Computed values

LAK gives HgScAu (space group P-62m) a calculated band gap of 0.00 eV.
HISS+SOC predicts that AsTe (space group Fm-3m) (+0.5% uniaxial strain along [001]) has a calculated band gap of 0.00 eV.
optPBE-vdW predicts that C7H7BrN2S (space group P-1) (at 2 GPa) has a calculated band gap of 3.03 eV.
HSE06 predicts that RbTaP2O8 (space group C2/m) (+1.5% uniaxial strain along [001]) has a calculated band gap of 5.05 eV.
HSE06 gives TiCo3B2 (space group P6/mmm) a calculated band gap of 0.00 eV.
MN15-L predicts that Cd2Al2Te5 (space group P-3m1) has a calculated band gap of 0.35 eV.
HSE06 gives ScPtNiCu (space group Pmmm) a calculated band gap of 0.00 eV.
PBEsol gives Ba5As2OSe (space group P4/mmm) (on the lattice of Ba5Sb2OSe) a calculated band gap of 0.62 eV.
HSE06+D3 gives Bi2Sb4SeTe8 (space group Cm) a calculated band gap of 0.63 eV.
BLYP gives CaPtSb2 (space group P4/nmm) (on the lattice of CaNiSb2) a calculated band gap of 0.00 eV.
mBJ predicts that Cs3RhF6 (space group Fm-3m) has a calculated band gap of 3.91 eV.
r²SCAN predicts that Hf2Pt3Ru3 (space group Pmmm) has a calculated band gap of 0.00 eV.
HSE06 gives Pb3Si3N8 (space group P-6) (-0.8% biaxial strain in the (0001) plane) a calculated band gap of 1.38 eV.
HSE06 predicts that Mn3Sn (space group P63/mmc) (at 6 GPa) has a calculated band gap of 0.00 eV.
r2SCAN+D3(BJ) gives S (space group P3221) (+1.5% uniaxial strain along [0001]) a calculated band gap of 2.05 eV. As measured, unstrained S (Fddd) has a band gap of 2.6 eV (300 K).
PBEsol gives monoclinic Ba2BiTaO6 (+3% biaxial strain in the (010) plane, other dimensions held) a calculated band gap of 2.42 eV. As measured, Ba2BiTaO6 (R-3) has a band gap of 3.2 eV (film, 40 nm, optical absorption).
PBEsol+SOC predicts that HfTiSiGe (space group P21/m) has a calculated band gap of 0.00 eV.
r2SCAN+D3(BJ) gives As2O3 (space group R3m) a calculated band gap of 3.68 eV. Experimentally, As2O3 (phase not stated) has a band gap of 4.0 eV (approximate value).
HSE06 predicts that RhNiZnGa (space group F-43m) (+2.4% biaxial strain in the (110) plane) has a calculated band gap of 0.00 eV.
MS2 gives In3AlN3As (space group P3m1) (on the lattice of In3AlN3P) a calculated band gap of 0.00 eV.
HSE06 gives La3Al15Ti5O37 (space group Cc) a calculated band gap of 3.20 eV.
OFR2 predicts that AgCu (space group P4/mmm) (-2.25% uniaxial strain along [110], other dimensions held) has a calculated band gap of 0.00 eV.
LAK gives chalcopyrite CdGeAs2 (space group I-42d) (at 1 GPa) a calculated band gap of 0.23 eV. In experiments on CdGeAs2 (I-42d) at ambient pressure, the band gap is 0.53 eV.
PBEsol gives MgYCu2 (space group P63/mmc) a calculated band gap of 0.00 eV.
r²SCAN gives RbRh3O6 (space group C2/m) a calculated band gap of 0.00 eV.
HSE06+D3 predicts that CAuClSe (space group Cmcm) (-0.5% biaxial strain in the (010) plane) has a calculated band gap of 2.97 eV.
GFN1-xTB (tight binding) predicts that SnSi7 (space group P-4m2) (on the lattice of GeSi7) (remark: doubtful: the gap is so narrow that the bands may be crossed or inverted) has a calculated band gap of 0.12 eV.
HSE06 predicts that Sc2FeVO6 (space group R3) (-2.4% biaxial strain in the (0001) plane) (remark: doubtful) has a calculated band gap of 2.03 eV.
GW (G₀W₀@r2SCAN) predicts that Rb4HfSe4 (space group I-42m) has a calculated band gap of 4.01 eV.
rev-vdW-DF2 predicts that SO2 (space group Aea2) (+0.8% uniaxial strain along [100]) has a calculated band gap of 2.51 eV.
MS2 predicts that AsS (space group P-3m1) has a calculated band gap of 0.23 eV. Measurements on AsS (realgar, P21/c) find a band gap of 2.5 eV.
HSE06 gives La3SO3 (space group R-3) a calculated band gap of 0.91 eV.